Computed values

BCrW (Pnma), (210) surface plane | the study of adsorption in HSE06+D4 (starting from r²SCAN's structures) | hydrogen adsorption energy E_ads at the HSE06-D4 level -1.22 eV
Ag2HgS2Se2Sn (C2), (100) surface plane | RPBE (remark: relaxed again to a volume 11% larger than its try's) | RPBE-calculated hydrogen adsorption energy ΔE_H* 0.54 eV
Na2O2Sr (P-3m1) | r²SCAN+rVV10 | magnetization M 0.00 μB per atom
BiCa2Pd2 (Immm), neutral calcium vacancy (V_Ca), Ca-rich | r2SCAN | formation enthalpy 2.77 eV
BiCs3Hg6 (R3m) | r²SCAN+rVV10 | formation enthalpy -0.30 eV atom⁻¹
ZnIn2SnP4 (I-42m), neutral Zn vacancy | r²SCAN with the RPA's correction | Zn vacancy formation energy with RPA correction 3.52 eV
Cu3Si2 (R-3m), (01-15) surface plane | the study of adsorption in HSE06 (starting from r²SCAN's structures) | E_ads of COOH (HSE06) -0.61 eV | ΔE_ad(COOH) − ΔE_ad(HCOO) from hybrid DFT (HSE06) 0.961 eV | E_ads of HCOO (HSE06) -1.58 eV
BaCa2MgO8Si2 (P-3) | a hybrid's calculation of manganese's light (HSE06 ΔSCF on r²SCAN+U's structure, scaled to measurement) | luminescence energy of divalent manganese 1.892 eV
FeGa2Mn (I4/mmm), (112) surface plane | r2SCAN | E_ad (intact N2, r2SCAN) -0.29 eV
CaMg4Sn2 (P42/mnm) | r2SCAN | formation enthalpy -0.34 eV atom⁻¹
Y2GeS (I41/amd), (100) surface | r2SCAN | workfunction 3.64 eV
Sr3Zr2O7 (Cmc21) | HSE06 | formation enthalpy -3.31 eV atom⁻¹
InO6Sr2Ta (I4/m) | r²SCAN (on a learned potential's structures, which DFT didn't relax again where its forces were small, with any size correction from that potential's own relaxations) (remark: here with no correction for the supercell's size) | migration barrier E_m for 3D O diffusion by the vacancy mechanism 0.98 eV
Al16Fe3Y4 (P4/mmm) | r2SCAN | V/N 17.8 Å³ per atom
Cu2Se2SnTe2Zn (C2) | r²SCAN+rVV10 | Wulff shape elongation 1.04 | Wulff shape flatness 1.114 | area-weighted mean surface energy from the Wulff construction 0.52 J/m² | energy of formation for a particle 5 nanometres in size -0.239 eV atom⁻¹ | particle sphericity from the Wulff construction 0.94
Bi11CrF36 (C2), (110) surface plane | PBEsol | surface energy 0.34 J/m²
NdMnSi (P4/nmm) | r2SCAN | bulk modulus B 75 GPa
CdO3Zn2 (Cmc21), (100) surface plane | r²SCAN+rVV10 | surface energy 1.25 J/m²
Li3Ba2MgSb4 (P-4m2) | r2SCAN | formation enthalpy -0.98 eV atom⁻¹
Fe5B2 (Cmmm) | r2SCAN | formation enthalpy -0.19 eV atom⁻¹
K3BiAs6Se12 (P-3), (0001) surface | r2SCAN (remark: may be polar) | surface energy 0.19 J/m²
Al4Mo (Cm), (021) surface plane, slab: large | r2SCAN | O adsorption energy (r2SCAN) -2.281 eV
Pd2SbSr2 (C2/c) | r2SCAN | shear modulus of elasticity 25 GPa | modulus of elasticity in tension 67 GPa
Bi6O12Os (R-3) | r2SCAN | Wulff shape flatness 1 | percentage of total facet area from the dominant form in the equilibrium morphology 59 %
BK3N2 (P21/c) | r2SCAN | formation enthalpy -0.57 eV atom⁻¹
KTl (P63/mmc), (0001) surface plane | r²SCAN+rVV10 | surface energy 0.14 J/m²
Pd4GaSi (Pnma), (210) surface | r2SCAN | workfunction 4.81 eV
BaMgNi2 (Pmma) | r2SCAN (remark: the magnetic order is undecided) | largest atomic magnetic moment 0.19 μ_B | magnetic polarization J 0.04 T | magnitude of the spin polarization at the Fermi level 17 % | energy of the lowest non-ferromagnetic order relative to the ferromagnetic state 1 meV per magnetic atom
quadruple perovskite Cu3Mn4O12Tm (Im-3), neutral oxygen vacancy (V_O) | r2SCAN (remark: 4f moments left out) | total magnetic moment difference (cell with one vacancy minus perfect cell) 2 μ_B
CaIn3La2 (P-3m1) | r²SCAN+rVV10 | magnetization M 0.00 μB per atom
AuIrSe4 (P2/m), (100) surface plane | band alignment in G0W0 (on r²SCAN's bands) | G₀W₀ ionization energy (IE) of the lowest-energy facet 6.30 eV | electron affinity from one-shot GW 5.74 eV
B2Ir (Pmmn), rhenium dissolved at low concentration | r2SCAN | enthalpy of dissolution per Re atom -1.05 eV | enthalpy of dissolution per Re atom at saturation 0.33 eV | volume change per Re solute atom -0.4 Å3